Computed values

crystal  space group  system  expt.  theory  remark  result
BeSnPAs  Cc  -  -  PBE0  -  calculated E_gap 2.05 eV
SrCa₃Ir₂Ag₂N₂  Pmna  -  -  r²SCAN+SOC  -  atomic volume 20.0 A^3/atom
Co₅CuP  P4/mmm  -  -  GGA-PBEsol  -  electronic density of states near the Fermi level (within about 0.2 eV) 1.394 states/eV per atom; spin polarization near EF -70.53 %; largest on-site spin moment 1.679 μB
YZrTiNi₉  R3m  (0001) plane strained biaxially by +1%  -  r²SCAN  -  electronic density of states near the Fermi level (within about 0.4 eV) 1.037 states/eV per atom; strain energy 2.740 meV per atom; avg. in-plane stress (+ = tension) 3.209 GPa
Ta₃Mn₇FeAl  P3m1  -  -  r²SCAN  -  atomic volume 13.1 A^3/atom
β-beryllium oxide  -  +3% biaxial strain parallel to (100), zero out-of-plane strain  -  SCAN  -  CBM effective mass 0.55 mₑ
ordered In₀.₅Al₀.₅Sb  Cm  -  -  GGA-PBEsol  -  average nearest-neighbor distance at the 10-coordinate In site 3.285 Å
PbGeAs₂  I4̄2d  pressure: 2 GPa  -  HSE  -  calculated minimum direct band gap 0.218 eV
CrPt₄CoP  P4/mmm  -  -  HSE  -  total magnetic moment per atom 0.81 μ_B/atom
W₂Ru₅Al  Amm2  -  -  HSE12  -  calculated E_gap 0.00 eV
Cd₄S₂SeTe  P3m1  uniaxially strained by -1% along [0001]  -  PBE0  -  calculated minimum direct band gap 1.387 eV
MoCo₅Pt₆  Immm  -  -  SevenNet-l3i5 (machine-learned potential)  -  bulk modulus K 213 GPa
Al8PAs5Sb2  R3m  -  -  SCAN+rVV10  doubtful: it includes the strain energy of another functional's geometry  formation energy from the elements -0.46 eV per atom
SnBrI  Pnma  (001) plane strained biaxially by +0.5%  -  HSE  -  calculated minimum direct band gap 3.071 eV
HfIrPd  Cmcm  -  -  GGA-PBEsol  -  formation energy from the elements -0.72 eV per atom
NiCuZn₂Se₄  I4̄2m  -  -  LDA  -  atomic volume 20.0 A^3/atom
YScGe₂O₇  C2  -  -  HSEsol  -  calculated minimum direct band gap 5.786 eV; directional harmonic mean hole mass ⟨1/mh*⟩⁻¹ 1.719 mₑ
Hf₂Nb₂CN  P3m1  -  -  vdW-DF-C09  -  electronic density of states near the Fermi level (within about 0.2 eV) 0.659 states/eV per atom
PtCu5Al4  P3m1  -3.6% biaxial strain in the (0001) plane, other dimensions held  -  HSE  -  electronic density of states near the Fermi level (within about 0.2 eV) 0.318 states/eV per atom; strain energy 37.46 meV per atom; avg. in-plane stress (+ = tension) -12.99 GPa
Hf₃Mo₄N₇  C2/m  -  -  LDA  -  electronic density of states near the Fermi level (within about 0.4 eV) 0.437 states/eV per atom
Sr2ZrSnO6  P4/mmm  -  -  GGA-PBEsol  -  formation energy from the elements -2.85 eV per atom
tetragonal zirconia  -  -  density = 6.1 g/cm³ (tetragonal), a = 3.599, c = 5.159 Å (powder X-ray diffraction)  GGA-PBEsol  -  mass density 6.145 g/cm^3; mean distance to the closest neighbouring atom 2.077 Å; lattice parameter a 3.587 Å; lattice constant c 5.176 Å; shortest Zr nearest-neighbor distance 2.077 Å
Bi2WO6  Aea2  -1.5% biaxial strain in the (001) plane  -  r²SCAN  -  calculated E_gap 2.43 eV
Hf2Zr2SSe7  P3m1  +3% biaxial strain in the (0001) plane  -  PBEsol0  -  calculated minimum direct band gap 2.344 eV